DFT results

DFT-HSE06 run on gamma-LiBO2, temperature: 300 finished: κL along c at room temperature (HSE06, phonon BTE) = 38.25 W/(m·K)
r2SCAN+rVV10 with independent particles and HSE06's gap, where absorption reaches 1 per μm run on HgIn4P4S (space group R3m) finished: absorption onset (α = 1 μm⁻¹) = 1.26 eV
DFT-r2SCAN run on Zn2GeS4 (space group I-42m) finished: D_calc = 3.70 g/cm³, ΔE vs. competing phases = 7 meV per atom, atomisation energy per atom = 3.37 eV per atom
DFT-r2SCAN run on ZrSiS (space group P4/nmm), no spin finished: average volume per atom = 17.1 Å³ per atom [observed: ZrSiS (P4/nmm): volume 16.95 Å³/atom (diffraction)]
r2SCAN+rVV10 with independent particles and HSE06's gap run on Mg3CdTe4 (space group P-43m) finished: Abbe number = 9.4
DFT-r2SCAN run on VRh2 (space group Cmcm) finished: average volume per atom = 13.6 Å³ per atom
Meep, on r2SCAN run on Ni2GaO4 (space group Fd-3m) finished: wire grid polarizer contrast ratio at 248 nm = 15.9 dB, 248 nm transmittance as a wire-grid polarizer = 59 %
GW (G0W0 from HSE06) run on stannite Cu2ZnSiTe4, start: HSE06 finished: computed electronic band gap = 1.24 eV [observed: band gap 1.47 eV (stannite, 300 K, direct)]
an optimally tuned hybrid (PBE-based) run on delafossite YCuO2 (space group R-3m) finished: tuned fraction of short-range exact exchange = 27.8 %, spread Ω of the Wannier function used in the optimal tuning = 1.20 Å²
DFT-r2SCAN run on Pd13Ge2 (1 -2 1) surface (space group P-1) finished: γ_surf = 1.42 J m-2
r2SCAN+rVV10 run on 2H-GaS finished: κ_lat along the a axis at room temperature from the phonon Boltzmann equation in r2SCAN = 41.11 W/(m·K), κ_lat,b (300 K, BTE, r2SCAN) = 41.11 W/(m·K), lattice thermal conductivity κL in the c direction at room temperature from the phonon BTE with the r2SCAN functional = 3.07 W/(m·K), phonon mean free path at 50% cumulative lattice thermal conductivity at room temperature (BTE, r2SCAN) = 153.1 nm, average LTC at room temperature excluding isotope scattering, from r2SCAN Boltzmann transport calculations = 30.50 W/(m·K), 4ph scattering rate Γ_4ph normalised by the total rate for heat-carrying modes at room temperature (BTE with r2SCAN force constants) = 10.0 % [observed: thermal conductivity 10 W/(m K) (single crystal, in the basal plane, 295 K, steady-state heat flow)]
strained cells' stresses (r2SCAN) run on InAl2P3 (space group Cc) finished: longitudinal modulus M passed to AMSET = 143 GPa
r2SCAN+rVV10 run on ScInS3 (space group Cmc21) finished: D_calc = 3.65 g/cm³, ΔE vs. competing phases = 52 meV per atom, atomisation energy per atom = 4.66 eV per atom
r2SCAN+rVV10 run on BaSn3O4 (space group P-62c) finished: net magnetic moment μ = 0.00 μB/atom
G0W0 from r2SCAN, with spin-orbit coupling where it matters, at 300 K run on Ag2HgGeSeS3 (space group Cm) finished: m*_DOS (electrons, G0W0) = 0.13 m_e
DFT-r2SCAN run on beta-NaAlO2 finished: ε_elec from r2SCAN = 2.49
DFT-HSE06 run on Sr2Ag2NiO2Se2 (space group I4/mmm) finished: computed direct band gap = 1.71 eV
r2SCAN with the gap of HSE06, with independent particles run on BaCrF7 (space group P21/c) finished: extinction coefficient κ of the film at a wavelength of 193 nm = 0.38, real part of the film's complex refractive index at 193 nm = 1.50
ensemble Monte Carlo (on r2SCAN's valleys corrected by HSE06) run on CuBS2 (space group I-42d) finished: electron vd (100 kV/cm) = 1.48 10⁷ cm/s
DFT-HSE06 run on CuCdAlS3 (space group Cm) finished: computed direct band gap = 1.93 eV
r2SCAN+U run on calcite-type FeBO3 (space group R-3c) finished: formation energy from the elements = -2.19 eV per atom
a thermal average over PBEsol's bands (fitted to HSE06's, with spin-orbit coupling) run on InAlTe3 (space group Cc) finished: n-type conductivity effective mass from HSE06 bands = 0.591 m_e, HSE06 hole conductivity mass m*_cond = 0.437 m_e
DFT-HSE06 run on alpha-NbO2 finished: computed direct band gap = 1.60 eV, D_calc = 5.94 g/cm³, ΔE vs. competing phases = -11 meV per atom [observed: density 5.9 g/cm³ (single crystal, 293 K)]
DFT-r2SCAN run on TiTaN (space group P4/nmm) finished: mean imaginary relative permittivity ε″ due to interband transitions in the 800–2500 nm range = 44.0, average C_abs/V of a small sphere in water (λ = 700–1350 nm) = 3.9 μm² per μm³, average C_abs/V of a small sphere in water (λ = 400–700 nm) = 17.2 μm² per μm³
r2SCAN+rVV10 run on FePt2 (space group I4/mmm) finished: D_calc = 17.35 g/cm³, ΔE vs. competing phases = 4 meV per atom, atomisation energy per atom = 5.98 eV per atom, N(EF) = 0.57 per eV per atom
DFT-r2SCAN run on Y5CdTe4 (space group I4/m) finished: line resistivity at 8 nm linewidth and 300 K (square cross-section, r2SCAN) = 86.6 μΩ·cm
DFT-r2SCAN run on SrMnPF (1 1 4) surface (space group P4/nmm) finished: γ_surf = 0.92 J m-2
DFT-r2SCAN run on LaRuSi3 (2 1 3) surface (space group I4mm) finished: γ_surf = 1.50 J m-2
DFT-r2SCAN run on MgZn7O8 (space group Cm) finished: maximum thickness-extensional electromechanical coupling k_t² = 9.2 %, largest d33 over all crystal orientations = 12.6 pC/N, highest longitudinal piezoelectric stress constant = 1.32 C m⁻², maximum effective transverse piezoelectric coefficient e31,f = 1.34 C m⁻², highest longitudinal piezoelectric g constant = 120.0 mV m/N, maximum energy harvesting figure of merit e31,f²/ε = 20.3 GPa
r2SCAN+rVV10 run on Hg2ZnSe3 (space group Cc) finished: formation energy from the elements = -0.42 eV per atom
r2SCAN+rVV10 run on LuGaBr (space group P-3m1) finished: phonon mean free path at 50% cumulative lattice thermal conductivity at room temperature (BTE, r2SCAN) = 52.9 nm, 4ph scattering rate Γ_4ph normalised by the total rate for heat-carrying modes at room temperature (BTE with r2SCAN force constants) = 6.2 %
DFT-r2SCAN run on La2Dy3Pt4 (space group P21/c) (remark: 4f levels left out) finished: computed electronic band gap = 0.00 eV